Simulation summary

rubidium palladium fluoride (Rb3PdF5) in P4/mbm, O_{F} center (next to 4 Rb), 1-in-20 replacement by r²SCAN -> a 7.441 Å, c 6.397 Å, average distance from the dopant site to its 4 nearest neighbors 2.787 Å, relative change in volume per atom 0.529 %
W2SSeTe2 in P3m1, As_{S} center, 1-in-4 replacement by r²SCAN+D3(BJ) -> a 3.393 Å, c 13.31 Å, average distance from the dopant site to its 3 nearest neighbors 2.549 Å, relative change in volume per atom 0.031 %
Y3RhPd2Sn3 intermetallic in P31m by r²SCAN (remark: doubtful: the k-mesh, or the interpolation on it, may be too coarse) -> a 7.649 Å, c 3.798 Å
NiAgCu2 intermetallic in P4/mmm by r²SCAN -> a 2.756 Å, c 6.644 Å
hafnium titanium sulfide (HfTiS4), Nb_{Hf} center in a sheet, 1-in-6 replacement by r²SCAN -> a 3.521 Å, b 6.095 Å, distance between the outermost atomic planes 2.904 Å, average distance from the dopant site to its 6 nearest neighbors 2.465 Å, relative variation of the area per atom -1.325 %
RuCoCu2Al6 intermetallic in P3m1 by r²SCAN -> a 4.097 Å, c 9.978 Å, density 5.141 g cm⁻³, mean NN distance 2.435 Å, minimum interatomic distance 2.407 Å
Ca2BN2F in Pnma, Ni substituting for B, 1 in 8 by HSE06 -> a 9.196 Å, b 3.659 Å, c 10.12 Å, average distance from the dopant site to its 2 nearest neighbors 1.659 Å, relative change in volume per atom 1.667 %
gamma-InSe in R3m, B substituting for Se (site 1 of 2), 1 in 14 by r²SCAN+D3(BJ) -> a 4.051 Å, c 24.56 Å, average distance from the dopant site to its 3 nearest neighbors 2.231 Å, relative change in volume per atom -1.935 %
Ga6Al2Se5S3 in P3m1 by r²SCAN+D3(BJ) -> a 3.686 Å, c 31.88 Å
TaCo4Cu in F-43m, Au substituting for Cu, 1 in 4 by r²SCAN -> a 6.649 Å, average distance from the dopant site to its 16 nearest neighbors 2.816 Å, relative change in volume per atom 1.502 %
Ti5Ge2Si in Fmmm by r²SCAN -> a 9.351 Å, b 9.351 Å, c 11.58 Å
3R-AgInO2, Ge_{Ag} center, 1-in-13 replacement by r²SCAN -> a 3.298 Å, c 18.89 Å, average distance from the dopant site to its 2 nearest neighbors 1.883 Å, relative change in volume per atom 0.502 %
Ba2ScAuO6 in Fm-3m by r²SCAN -> a 8.188 Å
hexagonal CrSi2, Mn_{Si} center, 1-in-18 replacement by r²SCAN -> a 4.398 Å, c 6.294 Å, average distance from the dopant site to its 10 nearest neighbors 2.518 Å, relative change in volume per atom 1.059 %
CuBC4N4 in P-43m, Ta_{Cu} center, 1-in-4 replacement by r²SCAN -> a 5.412 Å, average distance from the dopant site to its 4 nearest neighbors 1.990 Å, relative change in volume per atom 1.519 %
calcium zirconium nitride (CaZrN2) in Imma by r²SCAN -> a 6.616 Å, b 9.469 Å, c 6.697 Å, density 5.044 g cm⁻³, mean NN distance 2.295 Å, average distance from Ca to its 6 nearest neighbors 2.416 Å
yttrium indium nitride (Y3InN2) in P63/mmc by r²SCAN -> a 3.508 Å, c 21.32 Å
magnesium chromium gallium sulfide (MgCrGaS4) in Imma by r²SCAN -> a 7.220 Å, b 7.229 Å, c 10.28 Å
Ca5MgGa2 in Fmmm, Sr substituting for Ca (14-fold site), 1 in 20 by r²SCAN -> a 11.47 Å, b 11.47 Å, c 15.56 Å, average distance from the dopant site to its 14 nearest neighbors 3.627 Å, relative change in volume per atom 0.887 %
Pb8Se5Te3 in R-3m, Li_{Pb} center (site 2 of 4), Li doping level: 4.17% by r²SCAN -> a 4.423 Å, c 87.62 Å, average distance from the dopant site to its 6 nearest neighbors 3.080 Å, relative change in volume per atom -1.346 %
molybdenum cobalt germanide (MoCoGe), (001) surface slab, thickness t ≈ 14 Å (ordered-cell indices) by PBEsol -> a 3.743 Å, b 6.009 Å, mean NN distance 2.387 Å, distance between the outermost atomic planes 12.78 Å
BaSc4Ga5 in P4/mmm by r²SCAN -> a 3.474 Å, c 17.42 Å, density 5.256 g cm⁻³, mean NN distance 2.957 Å, average distance from Ba to its 14 nearest neighbors 3.528 Å
Ru2InSn intermetallic in P4/mmm by r²SCAN -> a 3.195 Å, c 6.413 Å
sodium yttrium bismuth telluride (Na2YBiTe4) in P2/m, Sn_{Bi} center, 1-in-4 replacement by r²SCAN -> a 7.734 Å, b 4.432 Å, c 7.940 Å, average distance from the dopant site to its 6 nearest neighbors 3.089 Å, relative change in volume per atom -0.594 %
cadmium mercury zinc telluride (CdHg3Zn2Te6) in Pm by r²SCAN -> a 7.867 Å, b 4.528 Å, c 11.11 Å
MgCd4SeTe4 in Cm, Sb_{Te} center (site 1 of 4), 1-in-12 replacement by r²SCAN -> a 15.21 Å, b 4.531 Å, c 11.17 Å, average distance from the dopant site to its 4 nearest neighbors 2.774 Å, relative change in volume per atom -0.130 %
RhPCl2, two-dimensional (2D) nanosheet by r²SCAN -> a 3.483 Å, distance between the outermost atomic planes 4.646 Å
zirconium molybdenum oxide (ZrMo2O8) in Pmn21 by r²SCAN -> a 5.915 Å, b 7.330 Å, c 9.196 Å, density 3.425 g cm⁻³, mean NN distance 1.785 Å, average distance from Zr to its 6 nearest neighbors 2.083 Å [measured: a = 5.879, b = 7.329, c = 9.13 Å (295 K, powder X-ray diffraction, on the paper's own axes); ZrMo2O8 (monoclinic, C2/c): density 4.771 g/cm³ (powder, X-ray density, X-ray diffraction)]
Ca3Pd2Sn3 intermetallic in P-1 by r²SCAN -> a 4.653 Å, b 5.279 Å, c 8.618 Å
chalcopyrite ZnSiP2 in I-42d, Fe_{Si} center, 1-in-8 replacement by HSE06 -> a 5.390 Å, c 10.44 Å, average distance from the dopant site to its 4 nearest neighbors 2.172 Å, relative change in volume per atom -0.755 %
stannite-type Ag2ZnSnS4, P_{Sn} center, 1-in-4 replacement by r²SCAN -> a 5.448 Å, c 12.11 Å, average distance from the dopant site to its 4 nearest neighbors 2.194 Å, relative change in volume per atom -2.027 %
indium aluminum arsenide (In5AlAs6) in Pm by r²SCAN -> a 7.392 Å, b 4.266 Å, c 10.45 Å